DFT results

| formula | symmetry | case | functional | result | measured |
|---|---|---|---|---|---|
| B2 RuAl | Pm-3m | -2% biaxial strain in the (001) plane | MACE-MPA-0 (machine-learned potential) | volume 13.3 Å3/atom | unstrained RuAl (Pm-3m): volume = 13.39 Å³/atom (diffraction) |
| Ga$_{4}$Se$_{3}$S | R3m | - | PBEsol+D3 | ΔE$_{f}$ -0.63 eV/atom | - |
| Mg4GeSiO8 | P3m1 | - | r²SCAN | volume 10.7 Å3/atom | - |
| ThCr2Si2-type Co$_{2}$LaP$_{2}$ | - | - | r²SCAN | DOS near E$_{F}$ (about ±0.2 eV) 0.783 states/eV per atom | - |
| Mg$_{4}$TeSe$_{3}$ | P$\bar{4}$3m | - | GGA-PBEsol | volume 27.8 Å3/atom | - |
| WTaSSe$_{3}$ | P3m1 | - | rev-vdW-DF2 | volume 20.9 Å3/atom | - |
| SnGe$_{2}$Si$_{3}$N$_{8}$ | C2 | - | GGA-PBEsol | volume 11.0 Å3/atom | - |
| WMoCuAl5 | P4/mmm | shear strain of +2.25% between the [110] and [001] directions | DFT-LDA | DOS near E$_{F}$ (about ±0.2 eV) 0.119 states/eV per atom | - |